Computed values

Formula; Space group; System; Theory; Remark; Result; experiment
MoC; Cmcm; at the lattice parameters of MoB; HISS; without LO-TO splitting; highest zone-center phonon frequency 675 cm-1; -
PbGe2Si5; Cm; -; vdW-DF3-opt2; -; formation energy 0.16 eV/atom; -
Mo3Rh2Co; P-6m2; under 2 GPa pressure; mBEEF; -; "density of states within about 0.2 eV of the Fermi level 0.933 states/eV per atom; spin polarisation near the Fermi level -6.91 %; largest spin moment on one atom 1.112 μB"; -
Sc3S4; I4/mmm; (100) in-plane biaxial strain of +1.6%; r²SCAN; -; "electron-phonon coupling constant λ 0.279; electrons' mean free path at 300 K 8.130 nm"; -
HfTiAl2; P4/mmm; -; PBEsol+DMFT; -; "largest lasting moment of a d shell in the paramagnet 0.303 μB; largest instantaneous moment of a d shell 1.641 μB; mass enhancement of the quasiparticles 1.185"; -
Zr2CAs; R3m; -; PET-MAD-S 1.6 (machine-learned potential); -; bulk modulus 149 GPa; -
In2SbBi; I-42d; -; r²SCAN; -; volume 36.8 Å³/atom; -
BaSe3; P-421m; -; MACE-MPA-0 (machine-learned potential); -; volume 29.5 Å³/atom; volume = 28.15 Å³/atom (diffraction)
MgZn2As2; P-3m1; -; HSE06; -; elastic Debye temperature 317.6 K; -
Sr2Fe2MnCoSi4; C222; -; PBEsol; -; "density 5.228 g/cm³; mean distance to the nearest neighbour 2.438 Å; lattice constant a 5.626 Å; lattice constant b 10.29 Å; lattice constant c 5.631 Å; mean distance from Co to its 4 nearest neighbours 2.244 Å"; -
Ta2Si3C4Ge; I-4m2; (110) in-plane biaxial strain of -4.5%; r²SCAN; -; volume 13.2 Å³/atom; -
LaIn2NC2; P-3m1; -; r²SCAN; -; "elastic constant C33 200.5 GPa; elastic constant C44 26.80 GPa; Poisson's ratio (Hill average) 0.386; longitudinal speed of sound in a polycrystal 4.796 km/s; transverse speed of sound in a polycrystal 2.064 km/s; elastic Debye temperature 280.1 K"; -
Mg3AlGaS6; R3m; -; r²SCAN; -; "density 2.608 g/cm³; mean distance to the nearest neighbour 2.393 Å; lattice constant a 3.851 Å; lattice constant c 53.84 Å; mean distance from the S site to its first shell of neighbours 2.457 Å"; -
LaPdSi; P-6m2; -2.4% axial strain in the [1-100] direction; LDA (VWN); -; calculated band gap 0.00 eV; -
Bi3InS6; R3m; +3% biaxial strain in the (0001) plane; HSE06+D3(BJ); -; "calculated smallest direct gap 1.064 eV; energy relative to the unstrained cell 15.06 meV/atom; mean in-plane stress, positive in tension 3.289 GPa"; -
Ba4Hg; I4/m; -; r²SCAN; -; volume 52.4 Å³/atom; -
GaAl3As2PSb; Cm; -; r²SCAN; -; "hole mass (harmonic mean over directions) 0.237 m_e; highest zone-centre vibration of the computed cell 390.1 cm⁻¹; energy of mixing from GaAl3P3Sb and GaAl3As3Sb in the R3m structure 2.643 meV/atom"; -
TiSi3O8; C2/m; -; B3LYP; -; calculated band gap 3.85 eV; -
Ba2AgAs; R-3m; -; r²SCAN; -; formation energy -0.84 eV/atom; -
ordered Cd0.4Zn0.6; P-3m1; -; r²SCAN+SOC; -; density of states within about 0.2 eV of the Fermi level 0.210 states/eV per atom; -
PdPtAg10; C2/m; -; MACE-MPA-0 (machine-learned potential); -; formation energy -0.02 eV/atom; -
Hf2TiRh9; P-3m1; -; GAM; -; volume 15.2 Å³/atom; -
Zn2Ag2Al; I4/mmm; -; r²SCAN; -; formation energy 0.00 eV/atom; -
GaBAsSb; Cc; -; r²SCAN; -; lowest optical phonon at the zone centre (negative if imaginary) 92.15 cm⁻¹; -